Computed values

## In<sub>3</sub>Ga<sub>2</sub>PAs<sub>4</sub> [Imm2]
PET-OMat-S (machine-learned potential) results
average volume per atom: 26.6 Å^3/atom

## CsBrF<sub>2</sub> [Pnnm], +1% biaxial strain in the (010) plane
WC results
average volume per atom: 25.8 Å^3/atom

## MgGa<sub>2</sub> [C2/c]
PBEsol results
average volume per atom: 18.3 Å^3/atom
lab value: MgGa2 (P63/mmc): volume = 19.01 Å³/atom (diffraction)

## Pb<sub>2</sub>MnTeO<sub>6</sub> [Fm-3m]
HSE12 results
remark: not the ground state
average volume per atom: 13.2 Å^3/atom